First-principles data

Q: What does HSE give for C<sub>4</sub>H<sub>12</sub>F<sub>4</sub>O<sub>2</sub>Te<sub>2</sub>Pb<sub>2</sub> (space group P-1) (at 4.5 gigapascals)?
A: The theoretical electronic band gap is 4.2 eV.

Task: estimate the HISS+SOC result for ZrNiSi (space group P-62m).
Answer: theoretical electronic band gap 0.0 eV

Task: estimate the HISS+SOC result for B2 RuAl (space group Pm-3m) (+0.8% biaxial strain in the (110) plane).
Answer: theoretical electronic band gap 0.0 eV
Experimentally, unstrained RuAl (Pm-3m) has a band gap of 0 eV (metallic, no gap).

Q: What does HSE give for W<sub>2</sub>SnTe<sub>4</sub>Se<sub>2</sub> (space group P3m1)?
A: The theoretical electronic band gap is 0.0 eV.

Q: What does vdW-DF-C09 give for C<sub>2</sub>H<sub>8</sub>N<sub>4</sub>O<sub>3</sub> (space group P2<sub>1</sub>/c) (at 1 gigapascals)?
A: The theoretical electronic band gap is 5.2 eV.

Task: estimate the r²SCAN result for MnFe<sub>3</sub>Ge<sub>4</sub> (space group R3).
Answer: theoretical electronic band gap 0.0 eV

Task: estimate the HSE result for Ca2Ni4AgP3 (space group P-4m2).
Answer: theoretical electronic band gap 0.0 eV

Q: What does HSE give for U2RhMg8 (space group P4/mmm)?
A: The theoretical electronic band gap is 0.0 eV.